Crystal & Symmetry & Case & Functional & Volume [Å³ per atom] & measured \\
\hline
TiTaNbMo6 & P312 & - & r2SCAN & 16.2 & - \\
Zn$_{3}$PdBa & Pm-3m, #221 & - & LDA & 21.5 & - \\
Pt$_{3}$TaSe$_{8}$ & C2/m, #12 & uniaxially strained by -1.6% along [001] & r²SCAN+D3(BJ) & 22.1 & - \\
C$_{28}$H$_{26}$Si$_{2}$ & P-1, #2 & - & HSE06+D3 & 10.6 & volume = 11.02 Å³/atom (296 K, diffraction) \\
CoFe$_{5}$ & P2/m, #10 & - & MEAM (force field) & 11.6 & - \\
Nb$_{9}$Ti & P4/mmm, #123 & - & r2SCAN & 17.9 & - \\
tetragonal HgCdAgBSe4 & No. 82 & ε_[100] = +3%, uniaxial & r2SCAN & 24.2 & - \\
WZr$_{8}$ & I4/mmm, #139 & - & HSEsol & 21.7 & - \\